Na₂ClBr (P4/mmm)
functional: HSE
calculated energy gap: 5.82 eV

Y₂S₂Se (Immm), on the lattice of Sc2S2Se
functional: HSE
calculated energy gap: 1.91 eV

GeS (P3m1)
functional: HSE
calculated energy gap: 1.09 eV
experiment: GeS (orthorhombic layered, Pnma): band gap 1.69 eV (80 K, optical absorption)

chalcopyrite copper indium selenide
functional: r²SCAN
remark: doubtful: the gap is so narrow that the bands may be crossed or inverted
calculated energy gap: 0.03 eV
experiment: band gap 1.05 eV (optical absorption)

Ti₂CoS₃ (P6₃22)
functional: GGA-PBEsol
remark: not the ground state
calculated energy gap: 0.00 eV

Sn4Se3S3 (P2/m)
functional: HSE12s
calculated energy gap: 0.00 eV

Cu₂ZnGeS₃Te (Cm)
functional: r²SCAN0
calculated energy gap: 2.19 eV

Mg2Zn2STe3 (Pmm2), on the lattice of Mg2Cd2STe3
functional: PBEsol0+SOC
calculated energy gap: 2.34 eV

LaLu₃N₂Se₂F₂ (Cm), -1% biaxial strain in the (010) plane
functional: DD-r²SCANH+SOC
calculated energy gap: 3.10 eV

SrGaScS4 (P4/nbm), on the lattice of SrGaAlS4
functional: GGA-PBEsol
calculated energy gap: 2.74 eV

In3Al2P5 (R3m)
functional: DD-r²SCANH
calculated energy gap: 2.12 eV
experiment: In3Al2P5 (alloy, P63mc): band gap 2.23 eV (nanostructure, 300 K, photoluminescence)

KNaLi₂S₂ (P4mm)
functional: HSE
calculated energy gap: 3.73 eV